Computed values

crystal  space group  case  functional  remark  result  lab value
half-Heusler ZrCoBi  -  -  GGA-PBEsol  -  a-axis length 6.140 Å; mass per unit volume 10.30 g/cm³; mean nearest-neighbor separation 2.659 Å; shortest interatomic distance 2.659 Å  a = 6.174 Å (polycrystal, X-ray diffraction)
In4Sb3P  P-43m  -  GGA-PBE  -  a-axis length 6.471 Å  -
ordered Mg₀.₈Cd₀.₂O  R-3m, no. 166  -  GGA-PBE  -  a-axis length 3.069 Å; unit cell dimension c 38.19 Å  -
rubidium manganese sulfide (Rb₂MnS₂)  Ibam, no. 72  gold at the manganese position, 1 out of 6  r²SCAN  not the ground state  a-axis length 7.166 Å; unit cell dimension b 13.03 Å; unit cell dimension c 6.563 Å; avg. dopant–NN distance (4 neighbors) 2.765 Å; relative change in volume per atom 1.968 %  -
CdCr2S4  I41/amd  Al substituting for Cd, 1 in 4  r²SCAN  -  a-axis length 7.232 Å; unit cell dimension c 10.23 Å; avg. dopant–NN distance (4 neighbors) 2.297 Å; relative change in volume per atom -1.639 %  -
lithium magnesium vanadium oxide (LiMgVO₄)  Cmcm, no. 63  -  GGA-PBEsol  -  a-axis length 5.613 Å; unit cell dimension b 8.572 Å; unit cell dimension c 6.225 Å  a = 5.628, b = 8.612, c = 6.238 Å (293 K, diffraction, on the paper's own axes)
Hf₂Ti₂C₃N  R-3m, no. 166  manganese at the titanium position, 1 out of 8  GGA-PBE  -  a-axis length 3.173 Å; unit cell dimension c 30.60 Å; avg. dopant–NN distance (6 neighbors) 2.178 Å; relative change in volume per atom -0.909 %  -
Hf3TiS4Se4  P3m1  -  PBE+D3(BJ)  -  a-axis length 3.615 Å; unit cell dimension c 23.48 Å  -
rock-salt TaC  Fm-3m  -  GGA-PBE  -  a-axis length 4.479 Å  a = 4.456 Å
LiTl2InF6  Fm-3m  Ge substituting for In, 1 in 4  GGA-PBE  -  a-axis length 8.564 Å; avg. dopant–NN distance (6 neighbors) 1.846 Å; relative change in volume per atom 0.154 %  -
zirconium sulfide (ZrS₂)  P2₁/c, no. 14  -  GGA-PBEsol  -  a-axis length 6.042 Å; unit cell dimension b 6.341 Å; unit cell dimension c 6.300 Å; mass per unit volume 4.332 g/cm³; mean nearest-neighbor separation 2.519 Å; β angle of the conventional unit cell 99.30 °  ZrS2 (P-3m1): density 3.81 g/cm³
ordered ZnS₀.₅Se₀.₅  P3m1, no. 156  aluminum at the zinc position (site 1 of 6), Al doping level: 4.17%  GGA-PBE  -  a-axis length 3.970 Å; unit cell dimension c 19.41 Å; avg. dopant–NN distance (4 neighbors) 2.439 Å; relative change in volume per atom 0.976 %  -
AgAl  R-3m  -  GGA-PBE  -  a-axis length 2.965 Å; unit cell dimension c 13.37 Å; mass per unit volume 6.601 g/cm³; mean nearest-neighbor separation 2.809 Å; shortest interatomic distance 2.809 Å  -
gallium aluminum arsenide (Ga₂AlAs₃)  Imm2, no. 44  -  GGA-PBEsol  -  a-axis length 4.025 Å; unit cell dimension b 12.07 Å; unit cell dimension c 5.684 Å  -
YCuCoP2  I-4m2  -  GGA-PBE  -  a-axis length 3.865 Å; unit cell dimension c 9.686 Å; mass per unit volume 6.273 g/cm³; mean nearest-neighbor separation 2.434 Å; shortest interatomic distance 2.299 Å  -
CsSbS2  P21/c  Cl substituting for S (6-fold site), 6.25% Cl  GGA-PBE  -  a-axis length 8.063 Å; unit cell dimension b 9.867 Å; unit cell dimension c 7.334 Å; avg. dopant–NN distance (2 neighbors) 3.239 Å; relative change in volume per atom 1.737 %  -
ilmenite-type LiNbO₃  -  -  GGA-PBE  -  a-axis length 5.245 Å; unit cell dimension c 14.45 Å; mass per unit volume 4.278 g/cm³; mean nearest-neighbor separation 1.948 Å; Nb–neighbour distance averaged over the 3 closest atoms 1.893 Å  a = 5.212, c = 14.356 Å (powder, Powder X-ray Rietveld refinement); LiNbO3 (R3c): density 4.64 g/cm³ (298 K)
niobium carbide (NbC)  P6₃/mmc, no. 194  -  GGA-PBEsol  -  a-axis length 3.090 Å; unit cell dimension c 5.290 Å; mass per unit volume 7.966 g/cm³; mean nearest-neighbor separation 2.221 Å; shortest interatomic distance 2.221 Å  NbC (face-centred cubic, Fm-3m): density 7.85 g/cm³ (theoretical density)
niobium molybdenum selenide (NbMoSe₄)  P-6m2, no. 187  bismuth at the molybdenum position, 1 out of 4  r2SCAN+D3(BJ)  -  a-axis length 3.489 Å; unit cell dimension c 12.73 Å; avg. dopant–NN distance (6 neighbors) 2.771 Å; relative change in volume per atom 5.336 %  -
NiTeSe  P3m1  -  GGA-PBEsol  -  a-axis length 3.696 Å; unit cell dimension c 4.897 Å  -
β-Li₃PO₄  -  fluorine at the oxygen position (site 2 of 3), 1 out of 16  r²SCAN  -  a-axis length 6.061 Å; unit cell dimension b 5.333 Å; unit cell dimension c 4.839 Å; average distance from the dopant atom to the nearest neighboring atom 1.780 Å; relative change in volume per atom 2.691 %  -
ordered Ge₁.₅Si₁.₅N₄  P-6, no. 174  carbon at the nitrogen position (next to 3 Si), C doping level: 6.25%  GGA-PBE  -  a-axis length 7.956 Å; unit cell dimension c 3.013 Å; avg. dopant–NN distance (3 neighbors) 1.834 Å; relative change in volume per atom 1.531 %  -
lead cadmium telluride (Pb₄CdTe₅)  I4/m, no. 87  -  r²SCAN  -  a-axis length 10.16 Å; unit cell dimension c 6.502 Å  -
Ni-Al compound NiAl₃  P-6m2, no. 187  copper at the nickel position, Cu doping level: 11.1%  GGA-PBEsol  -  a-axis length 2.815 Å; unit cell dimension c 8.316 Å; avg. dopant–NN distance (6 neighbors) 2.500 Å; relative change in volume per atom 0.491 %  -